SevenNet-0 (machine-learned potential) predicts that CuCo2Pd (space group P4mm) has a shear modulus (VRH average) of 52.14 GPa, a Young's modulus (Voigt–Reuss–Hill average) of 139.9 GPa, a c11 of 248.3 GPa, a c12 of 76.26 GPa, a c13 of 133.3 GPa and a c33 of 154.0 GPa. When unstrained CdS (P63mc) is measured, the shear modulus is 15 GPa, the C11 is 90.7 GPa and the C12 is 54 GPa. When unstrained CdS (greenockite, P63mc) is measured, the C33 is 95.2 GPa (single crystal). When unstrained CdS (hexagonal, P63mc) is measured, the Young's modulus is 42 GPa (293 K, polycrystal average from single-crystal data) and the C13 is 46.2 GPa (single crystal, constant electric field). PET-OMat-S (machine-learned potential) gives CdS (space group P63mc) (on the lattice of CdSe) a shear modulus (VRH average) of 17.97 GPa, a Young's modulus (Voigt–Reuss–Hill average) of 44.03 GPa, a c11 of 52.05 GPa, a c12 of 16.80 GPa, a c13 of 11.52 GPa and a c33 of 56.33 GPa. PET-OMat-S (machine-learned potential) gives CSi9 (space group I-4) a shear modulus (VRH average) of 68.28 GPa, a Young's modulus (Voigt–Reuss–Hill average) of 166.7 GPa, a c11 of 177.0 GPa, a c12 of 52.58 GPa, a c13 of 66.02 GPa and a c33 of 171.2 GPa. PET-OMat-S (machine-learned potential) predicts that MoMnN (space group P2/c) has a shear modulus (VRH average) of 88.69 GPa, a Young's modulus (Voigt–Reuss–Hill average) of 224.5 GPa, a maximum phonon frequency at Γ (simulation cell) of 602.1 cm-1, a relative energy vs. I-4m2 ordering of -26.39 meV/atom, a Voigt-Reuss-Hill Poisson ratio ν_VRH of 0.266 and a longitudinal sound velocity v_l (polycrystalline) of 5.812 km/s. GGA-PBEsol predicts that CdHgSe2 (space group R3m) has a shear modulus (VRH average) of 14.34 GPa, a Young's modulus (Voigt–Reuss–Hill average) of 39.39 GPa, an energy relative to the P3m1 phase of -3.58 meV/atom, a Voigt-Reuss-Hill Poisson ratio ν_VRH of 0.373, a longitudinal sound velocity v_l (polycrystalline) of 3.223 km/s and a polycrystalline transverse sound velocity of 1.449 km/s. PET-OMat-S (machine-learned potential) gives monoclinic RuCu3 (space group C2/m) a shear modulus (VRH average) of 60.95 GPa, a Young's modulus (Voigt–Reuss–Hill average) of 163.4 GPa, a Voigt-Reuss-Hill Poisson ratio ν_VRH of 0.340, a longitudinal sound velocity v_l (polycrystalline) of 5.098 km/s, a polycrystalline transverse sound velocity of 2.507 km/s and a θ_D^el of 361.3 K. PET-MAD-S 1.6 (machine-learned potential) gives CaZn2PSb (space group P3m1) a shear modulus (VRH average) of 30.88 GPa, a Young's modulus (Voigt–Reuss–Hill average) of 78.54 GPa, a c11 of 110.1 GPa, a c12 of 34.39 GPa, a c13 of 31.74 GPa and a c33 of 100.6 GPa. PET-OMat-S+D3(BJ) (machine-learned potential) gives orthorhombic ordered Sn1.5Ge1.5N4 (space group Imm2) a shear modulus (VRH average) of 117.9 GPa, a Young's modulus (Voigt–Reuss–Hill average) of 292.1 GPa, a Voigt-Reuss-Hill Poisson ratio ν_VRH of 0.239, a hardness (Vickers, empirical estimate) of 17.80 GPa, a longitudinal sound velocity v_l (polycrystalline) of 7.031 km/s and a polycrystalline transverse sound velocity of 4.119 km/s. SevenNet-l3i5 (machine-learned potential) gives tetragonal LiAg2Tl (space group I4/mmm) a shear modulus (VRH average) of 11.80 GPa, a Young's modulus (Voigt–Reuss–Hill average) of 32.97 GPa, a c11 of 62.71 GPa, a c12 of 46.00 GPa, a c13 of 48.71 GPa and a c33 of 66.71 GPa. GFN1-xTB (tight binding) predicts that monoclinic ordered AlP0.25As0.75 (space group Pc) has a shear modulus (VRH average) of 30.64 GPa, a Young's modulus (Voigt–Reuss–Hill average) of 79.96 GPa, a Voigt-Reuss-Hill Poisson ratio ν_VRH of 0.305, a hardness (Vickers, empirical estimate) of 4.627 GPa, a longitudinal sound velocity v_l (polycrystalline) of 5.580 km/s and a polycrystalline transverse sound velocity of 2.957 km/s. Experimentally, unstrained RuGa2 (orthorhombic TiSi2 type, Fddd) has a Debye temperature of 450 K (ceramic, from elastic constants, ultrasonic pulse echo). GGA-PBEsol gives orthorhombic RuGa2 (space group Fddd) (cell parameters taken from RuAl2) a shear modulus (VRH average) of 103.2 GPa, a Young's modulus (Voigt–Reuss–Hill average) of 262.4 GPa, a Voigt-Reuss-Hill Poisson ratio ν_VRH of 0.272, a longitudinal sound velocity v_l (polycrystalline) of 5.819 km/s, a polycrystalline transverse sound velocity of 3.259 km/s and a θ_D^el of 451.3 K. MACE-MPA-0 (machine-learned potential) predicts that trigonal AlNbTe2 (space group P-3m1) has a shear modulus (VRH average) of 25.22 GPa, a Young's modulus (Voigt–Reuss–Hill average) of 59.57 GPa, a c11 of 94.48 GPa, a c12 of 16.45 GPa, a c13 of 18.85 GPa and a c33 of 27.90 GPa.